[TASK] ordered Mg0.75Zn0.25S0.25Te0.75 in R3m (remark: doubtful): electron effective mass = 0.28 m_e
[r²SCAN+rVV10] SnPt2S3Se3 in P3m1: electron effective mass = 0.52 m_e
[HSE06 hybrid DFT] Cs2KSnOF5 in I4mm: calculated band gap = 4.7 eV
[mBJ] CuMoO4 in Cmcm: magnetic moment = 0.2 μB/atom
[PET-OMAD-S (machine-learned potential)] HfScZn4 in P63mc: volume = 16 Å³/atom
[PET-OMat-S (machine-learned potential)] FeRh2S4 in P-1, -1% uniaxial strain parallel to [001]: volume = 16 Å³/atom
[DFT-LDA] MgGeO3 in R3: calculated band gap = 2.9 eV [experiment: MgGeO3 (Pbca): optical gap 5.68 eV (polycrystal, 295 K, diffuse reflectance)]
[rev-vdW-DF2] VSn3Se8 in P-3m1, ε_biax = -0.75% in the (0001) plane: magnetic moment = 0.1 μB/atom
[r²SCAN+rVV10] TiNBr in R-3m: electron effective mass = 1.28 m_e
[rev-vdW-DF2] Bi2S2Te in Immm (remark: doubtful): hole mass (harmonic mean over directions) = 0.390 m_e
[GGA-PBEsol] NaLiInSbS4 in P2/m: calculated band gap = 0.8 eV
[DFT-LDA] NbPtS2Se2 in Pm, under 2 GPa: density of states within about 0.2 eV of the Fermi level = 0.501 states/eV per atom
[r2SCAN meta-GGA] pseudowollastonite-type SrSiO3, ε_biax = -1.5% in the (010) plane: longest distance from Si to its first shell of neighbours = 1.671 Å, strain normal to the (010) plane = 1.486 %
[PBE0] cubic perovskite KNiF3: magnetic moment = 0.0 μB/atom
[r2SCAN meta-GGA] ZrPtSi in P-62m: shear modulus (Hill average) = 86.92 GPa, Young's modulus (Hill average) = 226.6 GPa, elastic constant C11 = 300.3 GPa, elastic constant C12 = 144.2 GPa, elastic constant C13 = 136.1 GPa, elastic constant C33 = 297.4 GPa
[WC] TaWCo4Al2 in P4/mmm: magnetic moment = 0.5 μB/atom
[GGA-PBEsol] NbCoNi in Cmcm: elastic Debye temperature = 439.0 K
[MACE-MPA-0+D3(BJ) (machine-learned potential)] Bi4STe5 in Cm: formation energy = -0.3 eV/atom
[GGA-PBEsol] AlB2As3 in P6_3mc: volume = 16 Å³/atom
[GGA-PBEsol] Zr2AuAg in Pmma: volume = 19 Å³/atom
[MACE-MPA-0+D3(BJ) (machine-learned potential)] MgZnGeO4 in Cm: shear modulus (Hill average) = 57.94 GPa, Young's modulus (Hill average) = 153.8 GPa, Poisson's ratio (Hill average) = 0.328, longitudinal speed of sound in a polycrystal = 6.930 km/s, transverse speed of sound in a polycrystal = 3.509 km/s, elastic Debye temperature = 520.2 K
[SevenNet-0 (machine-learned potential)] MnWC2 in P63/mmc: formation energy = 0.1 eV/atom
[rev-vdW-DF2] ordered TiI2.5Br0.5 in Amm2, +3% biaxial strain parallel to (001), zero out-of-plane strain (remark: doubtful: two programs disagree under rev-vdW-DF2): energy relative to the unstrained cell = 6.076 meV/atom
[PET-OMAD-S (machine-learned potential)] BaAg2GaSe4 in I-42m: formation energy = -0.7 eV/atom
[GGA-PBEsol] ordered MgS0.25Se0.75 in Pmm2 (remark: doubtful): hole mass (harmonic mean over directions) = 0.901 m_e
[rev-vdW-DF2] ZrMoSe2Te2 in P-3m1, in the HfZrSe2Te2 lattice: density of states within about 0.4 eV of the Fermi level = 0.676 states/eV per atom
[r2SCAN meta-GGA] Hf2FeN in P6_3/mmc: density of states within about 0.2 eV of the Fermi level = 0.371 states/eV per atom, spin polarisation near the Fermi level = 25.05 %, largest spin moment on one atom = 2.067 μB
[HSEsol] BaRuPF in P4/nmm, +2% uniaxial strain along [100]: calculated band gap = 0.0 eV
[PBE0-1/3] Pb2LiCuS2F2 in P-4m2, ε_biax = -1.2% in the (001) plane: calculated smallest direct gap = 3.401 eV
[vdW-DF] B11 TiAu in P4/nmm: density of states within about 0.2 eV of the Fermi level = 0.547 states/eV per atom, mean Fermi velocity = 3.933 10⁵ m/s
[HSE06 hybrid DFT] beta-PbO in Pbcm: calculated band gap = 3.0 eV [experiment: band gap 2.7 eV (orthorhombic, indirect)]
[GGA-PBEsol] α-MoB, -3% uniaxial strain parallel to [001]: calculated band gap = 0.0 eV [experiment: unstrained MoB (α, I41/amd): band gap 0 eV (metallic, no gap)]